Formula, Symmetry, System, measured, Functional, Remark, Maximum zone-center phonon frequency (no LO-TO splitting) [1/cm]
Hg4 Se5 Sn1, I-4, -, -, PBEsol, without LO-TO splitting, 168
kesterite-type Cu2ZnSnSe4, -, -2% isotropic strain within the (001) plane, "unstrained Cu2ZnSnSe4 (I-4): highest zone-centre phonon 236 cm⁻¹ (powder, Raman)", PBEsol, without LO-TO splitting, 228
Ba1 Bi2 O6 Zr1, R-3, at 1.5 gigapascals, -, r2SCAN, without LO-TO splitting, 647
Al1 Ge1 O3, P-31m, at 10 gigapascals, -, PBEsol, without LO-TO splitting, 840
Ba3 Hf1 O9 Zr2, P-3m1, "[0001], [11-20] shear strain component = +1.12%", -, r2SCAN, without LO-TO splitting, 788
Nb1 Ta1 V1, P3m1, -, -, PBEsol, without LO-TO splitting, 185
In1 Zn3 Zr2, Pmm2, -, -, SevenNet-0 (machine-learned potential), without LO-TO splitting, 211
Cu2 Sc3 Zr1, P4/mmm, -, -, r2SCAN, without LO-TO splitting, 216
Ag1 La1 Zn2, R-3m, -, -, PET-OMat-S (machine-learned potential), doubtful: it relaxed to a cell whose proportions differ from the given one's by over 8%; without LO-TO splitting, 155
Cd1 Hg5 Se2 Te4, Cm, at 2 gigapascals, -, Stillinger-Weber (force field), without LO-TO splitting, 236
ordered Zr0.5Hf0.5Zn2, F-43m, -, -, MACE-MPA-0 (machine-learned potential), without LO-TO splitting, 215
Ag4 Ru1, R-3m, -, -, r2SCAN, without LO-TO splitting, 191
orthorhombic BeSiN2, -, -, -, PBEsol, without LO-TO splitting, 929
Ge8 Pb3 Sn1, Pmm2, at 1 gigapascals, -, SevenNet-0 (machine-learned potential), doubtful: it relaxed to a cell whose proportions differ from the given one's by over 8%; without LO-TO splitting, 216
Al1 As1 In3 N3, Cm, fixed Ga3AlN3As cell, -, PBEsol, without LO-TO splitting, 859
S2 Sb2 Te1, R3m, -, -, r²SCAN+rVV10, without LO-TO splitting, 251
Ga1 In1 Sb3 Tl1, Cc, -, -, PET-MAD-S 1.6 (machine-learned potential), without LO-TO splitting, 202
alpha-Ti, P6_3/mmc, -, -, AM05, without LO-TO splitting, 194
Ba2RhNbO6, Fm-3m, -, -, PET-OMAD-S (machine-learned potential), without LO-TO splitting, 756
ZnNi2AuN, P4/mmm, on the lattice of MgNi2AuN, -, HSE06, doubtful; without LO-TO splitting, 558
C1 Cr2 P2, C2/m, fixed V2CP2 cell, -, r²SCAN+D3(BJ), without LO-TO splitting, 644
Au1 Ni1 O2, P6_3/mmc, -, -, PBEsol, without LO-TO splitting, 601
La1 O6 Sb1 Zr1, P312, -, -, MACE-MPA-0 (machine-learned potential), without LO-TO splitting, 626
Br1 Cl3 Sn1, Pmn2_1, at 3 gigapascals, -, r²SCAN+D3(BJ), without LO-TO splitting, 396
Ag2 Ba1 P4, Fddd, -, -, r2SCAN, without LO-TO splitting, 447
B1 In1 Sb2, P-4m2, "uniaxial strain ∥ [100]: +2%, transverse dimensions constant", -, PBEsol, without LO-TO splitting, 480
Br1 Cl2 Nb1 O1, C2/m, -, -, PET-OMat-S+D3(BJ) (machine-learned potential), without LO-TO splitting, 398
ordered Sn0.75Ge0.25Se, Pm, -2.25% [010] uniaxial strain, -, LDA, without LO-TO splitting, 204
Al4 Ca1 Rh1 Si2, P4/mmm, -, -, PET-OMAD-S (machine-learned potential), without LO-TO splitting, 448
Mg1 O1 Sc2 Y1, P4/mmm, -, -, PBEsol, without LO-TO splitting, 413
Ba1 Cu1 Ge3, I4mm, -, -, PBEsol, without LO-TO splitting, 204
Cu1 Mo2 Pt1, Pmm2, -, -, r2SCAN, without LO-TO splitting, 235